First-principles data

We ran GGA-PBEsol on a freestanding sheet of tantalum palladium sulfide Ta₂PdS₆ (both in-plane lattice constants changed by +1.5%) and found that its work function Φ is 5.6 eV.
We ran MACE-MPA-0 (machine-learned potential) on SnGe₂SeTe₂ (space group P3m1) and found that its elastic stiffness c44 is 14.35 GPa, its Poisson's ratio from the Hill-averaged bulk and shear moduli is 0.305, its longitudinal sound velocity v_l (polycrystalline) is 2.893 km/s, its transverse sound velocity v_t of the polycrystalline aggregate is 1.534 km/s and its elastic-constant Debye temperature T_D is 166.7 K.
We ran AM05 on Ga₄InAsSb₄ (space group R3m) and found that its volume is 29 Å3/atom.
When Ga2Al2B3As7 (space group I-4m2) (at 10 GPa) is calculated with GGA-PBEsol, the unit cell dimension a is 3.580 Å, the c-axis length is 37.12 Å, the mass per unit volume is 5.238 g/cc, the mean nearest-neighbor separation is 2.181 Å, the shortest Al–neighbor distance in the first coordination shell is 2.329 Å and the longest Al–X distance (X = first-shell neighbor) is 2.350 Å.
We ran LDA on AlGaAsSb (space group P3m1) ((0001) in-plane biaxial strain of -2%) and found that its volume is 24 Å3/atom.
We ran GGA-PBE on magnesium tin nitride (MgSnN₂) (space group P3m1) and found that its lowest zone-centre optic mode frequency (negative when imaginary) is 132.1 cm⁻¹.
When the sodium chromium selenide NaCrSe₂ (space group R3̄m) (applied [0001]–[11̄00] shear of +4.5%) is calculated with GGA-PBEsol, the mean nearest-neighbor separation is 2.600 Å, the shortest Na–neighbor distance in the first coordination shell is 2.858 Å and the longest Na–X distance (X = first-shell neighbor) is 3.005 Å.
When Hf₃Sn₄GeN₈ (space group Pm) is calculated with GGA-PBE, the directional harmonic mean hole mass ⟨1/m_h*⟩⁻¹ is 0.594 m0.
We ran LDA on ZnInGe (space group F-43m) and found that its mean density of states in a window of roughly ±0.2 eV centred on E_F is 0.502 states/eV per atom and its ⟨v_F⟩ is 9.462 10⁵ m/s.
When GaInNSb (space group P3m1) ((0001) in-plane biaxial strain of -3%) is calculated with LDA (remark: doubtful), the ⟨v_F⟩ is 4.975 10⁵ m/s and the strain energy E_s is 16.90 meV per atom.
We ran GGA-PBEsol on 8H-silicon carbide ((0001) in-plane biaxial strain of +2%) and found that its unit cell dimension a is 3.141 Å, its c-axis length is 20.05 Å, its mass per unit volume is 3.109 g/cc, its mean nearest-neighbor separation is 1.893 Å, its shortest C–neighbor distance in the first coordination shell is 1.891 Å and its longest C–X distance (X = first-shell neighbor) is 1.916 Å. When unstrained SiC (8H, P63mc) is measured, a = 3.079, c = 20.147 Å (300 K). When unstrained SiC (α (hexagonal), P63mc) is measured, the density is 3.217 g/cm³.
When NbWTa2Se8 (space group P3m1) (at 6 GPa) is calculated with PBE+D3(BJ) (remark: doubtful), the mean density of states in a window of roughly ±0.4 eV centred on E_F is 0.520 states/eV per atom.
When Ni3Sn4 (space group C2/m) is calculated with GGA-PBEsol, the unit cell dimension a is 12.12 Å, the b lattice parameter is 4.034 Å, the c-axis length is 5.188 Å, the mass per unit volume is 8.838 g/cc, the mean nearest-neighbor separation is 2.570 Å and the conventional unit-cell parameter β is 105.3 degrees. In experiments on it, a = 12.214, b = 4.06, c = 5.219 Å (diffraction, on the paper's own axes) and the density is 8.65 g/cm³ (298 K).
When anatase-type zirconia is calculated with GGA-PBE (remark: without LO-TO splitting), the highest Γ-point phonon frequency is 597 cm⁻¹. As measured, ZrO2 (monoclinic, P21/c) has a highest zone-centre phonon of 757 cm⁻¹ (highest Raman-active mode, Raman spectroscopy).
We ran rev-vdW-DF2 on WGeO₄ (space group P4/mmm) and found that its formation energy from the elements is -1.6 eV per atom.
When ordered In₁.₅Ga₀.₅S₃ (space group R3) (uniaxial [112̄0] strain of -0.75%) is calculated with PET-OMAD-S+D3(BJ) (machine-learned potential), the strain energy E_s is 0.309 meV per atom and the longitudinal stress in uniaxial tension (+) or compression (−) is -0.658 GPa.
We ran LDA on FePt₂Ni intermetallic (space group P4/mmm) (applied [100]–[001] shear of +1.5%) and found that its mean density of states in a window of roughly ±0.2 eV centred on E_F is 0.936 states/eV per atom, its ⟨v_F⟩ is 3.310 10⁵ m/s, its spin polarization around the Fermi energy is -52.49 %, its largest single-site spin moment (m_max) is 2.991 Bohr magnetons, its strain energy E_s is 1.190 meV per atom and its τ is 2.034 GPa.
When ordered Ge₀.₅Sn₀.₅O₂ (space group P2₁/c) is calculated with r²SCAN, the formation energy from the elements is -1.8 eV per atom.
We ran LAK on TaSi₅C₆ (space group P3m1) ((112̄0) in-plane biaxial strain of -1.6%) and found that its calculated VBM–CBM gap is 0.0 eV.
We ran r²SCAN on YTaAg3Ga3 (space group P-4m2) and found that its unit cell dimension a is 4.339 Å, its c-axis length is 7.821 Å, its mass per unit volume is 9.053 g/cc, its mean nearest-neighbor separation is 2.840 Å, its shortest Y–neighbor distance in the first coordination shell is 2.998 Å and its longest Y–X distance (X = first-shell neighbor) is 3.095 Å.
When Li2HgI4 (space group I-4) is calculated with GGA-PBE, the volume is 39 Å3/atom.
We ran PBE+D3(BJ) on the cadmium gallium tin oxide CdGa₂SnO₆ (space group P3̄m1) ((0001) in-plane biaxial strain of -1%) and found that its unit cell dimension a is 3.220 Å, its c-axis length is 13.88 Å, its mass per unit volume is 6.214 g/cc, its mean nearest-neighbor separation is 1.970 Å, its shortest Cd–neighbor distance in the first coordination shell is 2.279 Å and its longest Cd–X distance (X = first-shell neighbor) is 2.279 Å.
When ReWSe₂Te₂ (space group P6̄m2) is calculated with rev-vdW-DF2, the mass per unit volume is 9.334 g/cc, the mean nearest-neighbor separation is 2.631 Å, the unit cell dimension a is 3.483 Å, the c-axis length is 13.26 Å and the average distance from the Re site to its 6 nearest neighbors is 2.533 Å.
We ran HSE on the sodium antimonide NaSb (space group P6₃/mmc) (B4-type starting model) and found that its calculated VBM–CBM gap is 0.0 eV. Measurements on NaSb (monoclinic, P21/c) find a band gap of 0.8 eV (approximate).